Simulation summary

When ZrNbCu₂Sn₄ (Cm, no. 8) (at a pressure of 8 GPa) is calculated with DFT (r2SCAN), the density of states within about 0.4 eV of the Fermi level is 0.289 states/eV per atom.
When YFe₂Ge₂ (I4/mmm, no. 139) (lattice fixed to that of YPt₂Ge₂) is calculated with hybrid DFT (HSE06), the density of states within about 0.2 eV of the Fermi level is 0.409 states/eV per atom, the spin polarisation near the Fermi level is -40.91 % and the largest spin moment on one atom is 3.101 μB.
When K₄Li₂AlGaP₄ (I222, no. 23) (biaxial ε∥ = +0.75%, (001) plane) is calculated with hybrid DFT (HSE06), the theoretical smallest direct gap is 2.604 eV, the energy relative to the unstrained cell is 0.462 meV/atom and the mean in-plane stress, positive in tension is 0.481 GPa.
When Ga₃Al₅N₈ (P1, no. 1) (P1 ordering, 58% unlike pairs) is calculated with SevenNet-0+D3(BJ) (machine-learned potential), the energy relative to the Pm order with 50% unlike pairs is -3.919 meV/atom.
When C₄H₁₂I₄N₂ (P1̄, no. 2) is calculated with DD-r2SCANH, the theoretical band gap is 3.82 eV.
When La₄Ti₃O₁₂ (R3̄, no. 148) (+1.6% equibiaxial strain in (0001), other strain components zero) is calculated with DFT-PBEsol (remark: doubtful), the mean electron effective mass is 1.94 electron masses.
When Ag₂MnI₆ (Fm3̄m, no. 225) is calculated with SevenNet-l3i5 (machine-learned potential), the formation energy is -0.08 eV per atom.
When scheelite-type lanthanum arsenate is calculated with DFT (r2SCAN), the formation energy is -2.60 eV per atom. Experimentally, LaAsO4 (P21/c) has a formation enthalpy of -2.6894 eV/atom (298 K).
We ran DFT-PBEsol on Ga₃Al₅N₇As (P3m1, no. 156) and found that its density of states within about 0.4 eV of the Fermi level is 0.089 states/eV per atom.
When Zr₆AlGa₂N₃ (C2/m, no. 12) is calculated with PET-MAD-S 1.6 (machine-learned potential), the formation energy is -1.24 eV per atom.
When CuAgNi₂Al₂ (Amm2, no. 38) is calculated with DFT-PBEsol, the volume is 12.7 Å³ per atom.
We ran DFT (r2SCAN) on PdNi₂Zn (P4/mmm, no. 123) and found that its volume is 12.3 Å³ per atom.
We ran MACE-MPA-0 (machine-learned potential) on ErPS4 (I41/amd) and found that its shear modulus (Hill average) is 14.72 GPa, its Young's modulus (Hill average) is 39.70 GPa, its elastic constant C11 is 65.64 GPa, its elastic constant C12 is 14.31 GPa, its elastic constant C13 is 35.24 GPa and its elastic constant C33 is 130.4 GPa.
We ran DFT-PBEsol on TiV₂C₂ (R3̄m, no. 166) and found that its density of states within about 0.2 eV of the Fermi level is 0.358 states/eV per atom.
When Sr5N2SeS (Cm) is calculated with DFT-PBEsol, the formation energy is -1.24 eV per atom.
We ran DFT-PBEsol on Cu₇Fe (Fm3̄m, no. 225) (remark: not the ground state) and found that its elastic constant C44 is 87.55 GPa, its largest spin moment on one atom is 2.449 μB, its Poisson's ratio (Hill average) is 0.339, its longitudinal speed of sound in a polycrystal is 5.143 km/s, its transverse speed of sound in a polycrystal is 2.540 km/s and its elastic Debye temperature is 377.2 K.
When GaAl₇N₂As₆ (Pm, no. 6) is calculated with OFR2, the density of states within about 0.4 eV of the Fermi level is 0.099 states/eV per atom.
When dicobalt boride (I4/mcm, no. 140) (uniaxial [110] strain of -1%) is calculated with DFT (r2SCAN), the net magnetic moment is 0.89 μB per atom. In experiments on Co2B (I4/mcm), the net moment is 0.54 μB/atom (at a low temperature, by magnetometry, on a single crystal).
We ran DFT (LDA) on Ca4MgTe4S (Immm) and found that its hole mass (harmonic mean over directions) is 0.597 m_e.
We ran DFT-PBEsol on Mg₂STe (R3m, no. 160) and found that its hole mass (harmonic mean over directions) is 0.494 m_e.
When cinnabar-type mercury selenide (at a pressure of 1 GPa) is calculated with DFT (LDA), the volume is 23.7 Å³ per atom. In the lab, HgSe (F-43m) at ambient pressure shows a volume of 27.98 Å³/atom (diffraction).
When InAl₅As₃Bi₃ (P3m1, no. 156) is calculated with DFT (r2SCAN), the density is 5.394 g/cm³, the mean distance to the nearest neighbour is 2.579 Å, the lattice constant a is 4.303 Å, the lattice constant c is 21.15 Å and the mean distance from the Bi site to its 4 nearest neighbours is 2.699 Å.
When Eu₃HgSTe₃ (R3m, no. 160) is calculated with HSEsol, the largest spin moment on one atom is 6.959 μB.
When Hf₂CrNi (P4/mmm, no. 123) is calculated with DFT (r2SCAN), the longitudinal speed of sound in a polycrystal is 4.290 km/s, the transverse speed of sound in a polycrystal is 2.271 km/s and the elastic Debye temperature is 297.5 K.